{"compound": "orthorhombic GeOSe2Sr", "space_group": "#19", "method": "HSE06", "calculated Eg^dir [eV]": 3.44, "measured": "band gap 3.16 eV (UV-vis diffuse reflectance)"}
{"compound": "Y2CI2", "space_group": "P-3m1", "method": "HSE06", "calculated Eg^dir [eV]": 1.60}
{"compound": "NaLi2Bi", "space_group": "Fm-3m", "method": "HSE06", "calculated Eg^dir [eV]": 1.06}
{"compound": "tetragonal LaOI (lanthanum oxyiodide)", "space_group": "#129", "method": "HSE06", "calculated Eg^dir [eV]": 4.70, "measured": "optical gap 4.82 eV (powder, diffuse reflectance edge)"}